DFT results

1. La4P3N in Pm-3m: DFT-LDA (remark: doubtful: it includes the strain energy of another functional's geometry) alloy formation enthalpy from the Fm-3m parent compounds LaN and LaP 190.2 meV per atom
2. YGa2 in P6/mmm, neutral Y vacancy, Ga-rich limit, 24-atom supercell: PET-MAD-S 1.6 (machine-learned potential) E_form 1.16 eV
3. Ge2STe in R3m, (11-20) surface, 4.0 Å film: HSE06@PBE ionization potential (IP) 5.18 eV
4. zinc blende SiGe: r2SCAN meta-GGA enthalpy of mixing ΔH_mix with respect to pure Fd-3m germanium and Fd-3m silicon 22.60 meV per atom
5. Zn2STe(11-20) in P3m1, 6.1 Å slab: vdW-DF2 theoretical smallest valence-to-conduction band gap at the same k-point 1.823 eV
6. InGaPAs(010) in Pm, 14.2 Å slab: DFT (PBE) ionization potential (IP) 4.95 eV
7. WMoSi4(010) in Cmmm, 11.7 Å slab: DFT (PBE) work function φ 4.45 eV
8. AuCuAl4 in I422: DFT (PBE) near-Fermi-level density of states (DOS, window half-width ≈ 0.4 eV) 0.326 states/eV per atom
9. Li2SnWO6 in R3, Hg atom occupying a Li lattice site (site 1 of 2), 1 in every 8 substituted: DFT-LDA theoretical largest gap near EF 2.502 eV, theoretical electronic gap between occupied and empty levels 0.000 eV
10. Sn2SiGeO8 in Cmmm: DFT (PBEsol) a 6.362 Å, b-axis length 6.491 Å, c lattice constant 6.021 Å, volumetric mass density 6.226 g/cm^3, average nearest-neighbor distance 1.865 Å, avg. distance from Sn to its 6 NNs 2.045 Å
11. Ga2Al2P3As(010) in Cm, 5.9 Å slab: HSE06@PBE ionization potential (IP) 6.06 eV
12. ThPt2 in Fd-3m: r2SCAN meta-GGA a 7.801 Å
13. L1₁-ordered PtCu(10-10), 4.7 Å slab: DFT (PBE) E_surf 1.77 J/m^2
14. Cd3HgZnSe5 in Cm, neutral Cd vacancy (site 2 of 4), supercell size: 40 atoms, reference: pure elements: r2SCAN meta-GGA E_form 3.46 eV
15. MgCuO2(100) in Pmn2_1, 8.3 Å slab: DFT (PBE) magnetization M 0.05 μB/atom
16. ScInN2 in Pmm2: PBE0 theoretical largest gap near EF 3.182 eV, theoretical electronic gap between occupied and empty levels 3.182 eV
17. CdPbSeTe in R3m, Al atom occupying a Cd lattice site, doped with 25% aluminum: DFT (PBE) a 4.304 Å, c lattice constant 21.59 Å, mean distance between the dopant and its 6 nearest neighbours 2.860 Å, ΔV/V (per-atom volumes) -1.353 %
18. sodium lanthanum sulfide(110) in I4_1/amd, 6.1 Å slab: DFT (PBEsol) ionization potential (IP) 4.35 eV
19. In2Al3GaSb2As4 in C2: HSE06 hybrid DFT (remark: doubtful: it includes the strain energy of another functional's geometry) alloy formation enthalpy from the Imm2 parent compounds InAl2SbAs2 and InGa2SbAs2 6.643 meV per atom
20. CuAl2SiN4 in P-6m2: PET-MAD-S 1.6 (machine-learned potential) VRH shear modulus G 88.39 GPa, aggregate Young's modulus Y (VRH) 232.1 GPa, C11 375.1 GPa, C12 256.0 GPa, C13 101.3 GPa, C33 274.6 GPa
21. InAuSb2(11-20) in R3m, 6.8 Å slab: DFT (PBEsol) CBM depth below vacuum 3.96 eV
22. RuCo2(0001) in P-3m1, 18.3 Å slab: DFT (PBEsol) (remark: not the ground state) E_surf 2.70 J/m^2
23. Cs2ReCl6 in Fm-3m, neutral Re vacancy, 36-atom cell: DFT (PBE) total magnetic moment per cell 5 μ_B, maximum spin magnetic moment on a single atom 1.577 μ_B
24. Hg2ZnSSe2 in Cm: DFT (PBE) formation energy -0.35 eV/atom
25. Y2Mn2AlSb(010) in Amm2, 5.9 Å slab: DFT (PBEsol) E_surf 1.41 J/m^2
26. cesium tin(IV) iodide double perovskite(111), 20.0 Å slab: HSE06+D3(BJ) ionization potential (IP) 6.27 eV; vs measured: Cs2SnI6 (Fm-3m): ionisation energy = 5.94 eV (powder, 300 K, UPS)
27. manganese chromite in Fd-3m: DFT (PBE) maximum spin magnetic moment on a single atom 4.252 μ_B
28. Li2MnO2F in Cc: DFT (PBEsol) magnetization M 0.67 μB/atom
29. wurtzite GaN in P63mc: HSE06@PBE theoretical smallest valence-to-conduction band gap at the same k-point 3.198 eV; vs measured: band gap = 3.3 eV (298 K)
30. HfNbAlC in P-3m1, Sc substituting for Hf, 12.5% Sc: r2SCAN meta-GGA a 3.182 Å, c lattice constant 14.17 Å, mean distance between the dopant and its 3 nearest neighbours 2.269 Å, ΔV/V (per-atom volumes) 0.307 %
31. osmium trioxide in Pm-3m: DFT (PBE) (remark: doubtful) near-Fermi-level density of states (DOS, window half-width ≈ 0.4 eV) 0.371 states/eV per atom
32. tungsten carbide(10-10) in P6_3mc, 10.8 Å slab: r2SCAN meta-GGA work function φ 4.33 eV; vs measured: WC (P-6m2): work function = 3.6 eV (Richardson value, A = 2.7 A/cm2K2, thermionic emission)